Q: What does r2SCAN give for Nb6Fe7 in No. 166?
A: The total magnetic moment per atom is 0.94 μB/atom.

Q: What does r2SCAN give for TiVO4 in No. 65?
A: The total magnetic moment per atom is 0.17 μB/atom.

Task: estimate the vdW-DF2 result for NiPtAl2 in No. 123 (on the lattice of RhPtAl2).
Answer: total magnetic moment per atom 0.00 μB/atom

Task: estimate the TASK result for C6H6Cl6FeO9Ru2 in No. 2.
Answer: total magnetic moment per atom 0.13 μB/atom

When MnRhCoGe (F-43m) is measured, the saturation moment per atom is 1.225 μB (LiMgPdSn-type (Y-type) cubic Heusler, 5 K, vibrating sample magnetometry up to 50 kOe).
Task: estimate the HSE06 result for MnRhCoGe in No. 216.
Answer: total magnetic moment per atom 1.32 μB/atom

Experiment gives MnB (Pnma) a saturation moment per atom of 0.97 μB (0 K).
Task: estimate the PBEsol result for FeB-type MnB in No. 62.
Answer: total magnetic moment per atom 0.87 μB/atom

Task: estimate the PBEsol result for Ba2DyBiO6 in Fm-3m (at 6 GPa).
Answer: total magnetic moment per atom 0.50 μB/atom

Q: What does HSE06 give for CoPt3Ni3 in Imm2 (on the lattice of CoAu3Ni3)?
A: The total magnetic moment per atom is 0.86 μB/atom.

Q: What does r2SCAN give for spinel GeFe2O4 (-3% biaxial strain in the (111) plane)?
A: The total magnetic moment per atom is 1.14 μB/atom.

Q: What does N12 give for Co7Ni5 in No. 25?
A: The total magnetic moment per atom is 1.14 μB/atom.

Task: estimate the HSE06 result for Fe3CoNi8 in Cmmm (+1% biaxial strain in the (001) plane).
Answer: total magnetic moment per atom 1.49 μB/atom

Task: estimate the r2SCAN result for ReRh5Ni2 in No. 139 (at 4 GPa).
Answer: total magnetic moment per atom 0.21 μB/atom